DFT results

With vdW-DF-C09, we obtain for KLiMgTe2 (Cm) an average volume per atom of 30.9 Å³/atom.
Calculations on CrFeTa2 (Fm-3m) with r2SCAN meta-GGA yield an average volume per atom of 14.2 Å³/atom.
Calculations on Li3Lu2Pt3ScSn3 (Imm2) with GGA-PBEsol yield an average volume per atom of 17.4 Å³/atom.
With r2SCAN meta-GGA, we obtain for KIF2 (P63/mmc) (+3% biaxial strain in the (10-10) plane) an average volume per atom of 26.6 Å³/atom.
With PET-OMat-S (machine-learned potential), we obtain for Pt2SrTi (Cmmm) an average volume per atom of 20.2 Å³/atom.
Calculations on Ag8HgSr2Zn (P-6m2) with GGA-PBEsol yield an average volume per atom of 21.0 Å³/atom.
With HSE06 hybrid DFT, we obtain for SSe2Sn6Te3 (C2) (remark: doubtful: the cell isn't fully relaxed) an average volume per atom of 29.9 Å³/atom.
With MACE-MPA-0 (machine-learned potential), we obtain for KCuO (Cmcm) an average volume per atom of 22.1 Å³/atom. In experiments on KCuO (I-4m2), the volume is 19.82 Å³/atom (diffraction).
Calculations on Ag3Cu (Pm-3m) with GGA-PBEsol yield an average volume per atom of 15.4 Å³/atom.
Calculations on AsSc2Sn (R-3m) with mBEEF yield an average volume per atom of 22.6 Å³/atom.
Calculations on SeZn (R3m) (biaxial ε_∥ = +2%, (0001) plane) with LC-ωPBE yield an average volume per atom of 22.6 Å³/atom. In the lab, unstrained SeZn (F-43m) shows a volume of 22.55 Å³/atom (diffraction).
Calculations on AgGaS2 (C2/m) with GGA-PBEsol (remark: doubtful: it relaxed to a cell whose proportions differ from the given one's by over 8%) yield an average volume per atom of 20.0 Å³/atom. In the lab, AgGaS2 (I-42d) shows a volume of 21.15 Å³/atom (diffraction).
Calculations on Cu2Se2SiTe2Zn (Fmm2) with HSE06 hybrid DFT yield an average volume per atom of 24.2 Å³/atom.
Calculations on AlGa4InP2Sb4 (Cm) with r2SCAN meta-GGA yield an average volume per atom of 27.0 Å³/atom.
With r2SCAN meta-GGA, we obtain for BaMg3S4 (P6_3/mmc) an average volume per atom of 20.7 Å³/atom.
With DFT-LDA, we obtain for Bi2Sb2SeTe5 (C2/m) an average volume per atom of 31.4 Å³/atom.